First-principles data

formula  space group  system  theory  calculated lowest direct band-gap energy E$_{dir}$ [eV]  lab value
orthorhombic GeO$_6$Si$_2$  C222  fixed SnSi$_2$O$_6$ cell  mBJ  6.214  -
hafnium(IV) oxide  -  two-dimensional structure  HSE06  6.783  -
rhombohedral Al$_2$AsGa$_2$Sb$_3$  R3m  uniaxial strain ∥ [0001]: -2.25%, transverse dimensions constant  B3LYP  1.362  -
orthorhombic AlB$_3$N$_4$  Pmm2  pressurized to 3 GPa  PBE+D3(BJ)  2.620  -
trigonal In$_3$N$_4$Sc  P3m1  -  PBEsol0  2.152  -
orthorhombic BrCdHgP  Pmm2  -  HSE06@PBE  1.879  -
Al2O3  R3m  -  GW (G0W0 from PBEsol)  6.663  Al2O3 (α, R-3c): band gap 8.8 eV (300 K)
defect chalcopyrite cadmium selenogallate  -  -2% (001) biaxial strain  rSCAN  1.919  unstrained CdGa2Se4 (I-4): smallest direct gap 2.41 eV (direct, optical absorption)
Na4NCl  P-6m2  -  PBE0  0.653  -
tetragonal Ba$_2$O$_6$PbZr  P4/mmm  +2% strain applied along the [001] axis  HSE06@PBE  2.054  -
tetragonal As$_2$MgNa$_2$Zn  P$\bar{4}$m2  +2% (001) biaxial strain  LDA  0.521  -
K5RbS6  Amm2  -1.5% biaxial strain in the (100) plane  HSE06@PBE  2.758  -
monoclinic O$_6$Sn$_5$Zn  Cm  -  HSE06@PBE  2.393  -
WO3  Pm-3m  +1% biaxial strain in the (001) plane  GW (G0W0 from PBE)  2.137  unstrained WO3 (P21/c): smallest direct gap 3.5 eV (direct optical gap, photoelectrochemical)
Al2SeS  P-3m1  -  r2SCAN+D3(BJ)  2.725  -
trigonal Al$_2$AsP  P3m1  -  LDA  1.644  -
tetragonal diniobium pentoxide  I4/mmm  -  HSE06@PBE  2.898  Nb2O5 (orthorhombic, Pbam): band gap 3.5 eV
rhombohedral KLiNb$_2$O$_6$  R3m  -1.6% (0001) biaxial strain  SCAN  2.510  -
high quartz (silicon(IV) oxide)  -  +2% strain applied along the [0001] axis  TPSS  6.305  unstrained SiO2 (P42/mnm): optical gap 8.75 eV (single crystal, 290 K, optical absorption threshold)
cubic Cd$_4$SeTe$_3$  P$\bar{4}$3m  +3% (111) biaxial strain  HSE06@PBE  1.113  -
trigonal C$_2$SiSn  P3m1  -  r2SCAN  1.890  -
YIn2Cu3O6  C2/m  -  PBE+U  0.967  -
MoS2  -  sheet, +0.8% biaxial strain in its plane  r2SCAN  1.667  -
trigonal MoS$_2$Se$_2$W  P3m1  -  LDA  1.460  MoS2Se2W (alloy, P63/mmc): optical gap 1.74 eV (nanostructure, UV-Vis absorbance)
rock-salt CaTe  Fm-3m  at 0.5 GPa  GW (G0W0 from PBE)  4.091  -
tetragonal Ba$_3$HfO$_9$Zr$_2$  P4/mmm  -  LAK  4.185  -
tetragonal C$_8$Si$_5$Zr$_3$  P$\bar{4}$  -  HSE06@PBE  1.152  -
orthorhombic As$_6$Ca$_5$Ga$_2$  Pbam  pressurized to 0.5 GPa  revTPSS  0.167  -
zirconium chloronitride  -  two-dimensional structure, under an in-plane biaxial strain of +1.2%  HSE06@PBE  3.025  -
orthorhombic MoSi$_6$W$_2$  C222  biaxially strained by +2.4% in the (100) plane, cell otherwise fixed  r2SCANh  1.056  -
orthorhombic CdSeTeZn  Pmm2  +1% strain applied along the [010] axis  PBEsol  0.535  -
monoclinic hafnium germanate  P2/c  -  mBJ  5.523  -